According to GFN1-xTB (tight binding), InB₃P₄ (I-42m) has a volume of 15.2 Å³/atom. At the mBJ level, O3-NaCoO2 (R-3m) (+0.5% biaxial strain in the (0001) plane) (remark: doubtful) shows a hole conductivity effective mass (directional harmonic mean) of 3.640 m_e. At the PBEsol level, D022-TiGa₃ shows an in-plane ρ_0 × λ (⊥ c) of 13.81 10⁻¹⁶ Ω m² and a c-axis resistivity scaling figure of merit (ρ_0λ) of 15.14 10⁻¹⁶ Ω m². According to vdW-DF2, TiTaCu₂ (Pmmm) has a computed electronic band gap of 0.00 eV. According to PBEsol, Al₃PN₂ (Cmc2₁) has a ρ_calc of 2.979 g/cc, an average nearest-neighbor distance of 1.981 Å, a lattice parameter along the a axis of 10.15 Å, a b of 5.763 Å, a unit cell dimension c of 5.332 Å and a mean N–neighbor distance (4 nearest neighbors) of 1.916 Å. At the r2SCAN level, B2 CuZn shows a bulk modulus B of 134 GPa. As measured, it has a bulk modulus of 116.2 GPa (298 K, adiabatic). According to PET-OMAD-S (machine-learned potential), CsInSe₂ (I4/mcm) has a volume of 32.2 Å³/atom. At the PBEsol level, wurtzite MgS (P6₃mc) shows a polycrystalline shear modulus in the Voigt-Reuss-Hill approximation of 17.75 GPa, a Young's modulus (Voigt–Reuss–Hill average) of 48.34 GPa, a stiffness matrix element C11 of 85.12 GPa, a stiffness matrix element C12 of 50.54 GPa and a stiffness matrix element C13 of 44.26 GPa. At the PBEsol level, rock-salt ScN (Fm-3m) shows a bulk modulus B of 214 GPa. Experimentally, it has a bulk modulus of 221 GPa (powder, synchrotron XRD in a diamond anvil cell to 53.9 GPa). At the rev-vdW-DF2 level, AgCu₂In (P-6m2) shows an E_form of 0.20 eV per atom. According to PBEsol, NbHfCN (P4/mmm) (remark: without LO-TO splitting) has an ω_max(Γ) of 599 1/cm. At the PBE level, PbF2 (Fm-3m) shows a ν_H of 0.347, a longitudinal sound velocity v_l (polycrystalline) of 3.602 km/s, a polycrystalline transverse sound velocity of 1.741 km/s and a Debye temperature (elastic) of 222.5 K. In the lab, it shows a Poisson's ratio of 0.333 (fluorite, single crystal, 300 K, Hill average of single-crystal constants, ultrasonic pulse), a longitudinal speed of sound of 3.431 km/s (fluorite, 300 K, Hill average of single-crystal elastic constants, ultrasonic pulse), a transverse speed of sound of 1.72 km/s (fluorite, polycrystal) and a Debye temperature of 218.8 K (fluorite, single crystal, 298 K, from elastic constants, from Hill average velocities, resonance). At the PET-OMAD-S (machine-learned potential) level, delafossite InCuO₂ (R-3m) shows a polycrystalline shear modulus in the Voigt-Reuss-Hill approximation of 32.43 GPa, a Young's modulus (Voigt–Reuss–Hill average) of 89.93 GPa, a max. Γ phonon freq. (computed cell) of 650.5 1/cm, a ν_H of 0.387, a longitudinal sound velocity v_l (polycrystalline) of 5.237 km/s and a polycrystalline transverse sound velocity of 2.252 km/s. At the AM05 level, wurtzite GaP (P6₃mc) shows a hole conductivity effective mass (directional harmonic mean) of 0.255 m_e. Experiment gives GaP (F-43m) a hole mass of 0.5 m_e (mean value). At the r2SCAN level, B2 YZn (remark: doubtful) shows an electronic density of states near the Fermi level (within about 0.4 eV) of 0.784 states/eV per atom. At the LDA level, TaNbSi (P3m1) shows a volume of 16.9 Å³/atom.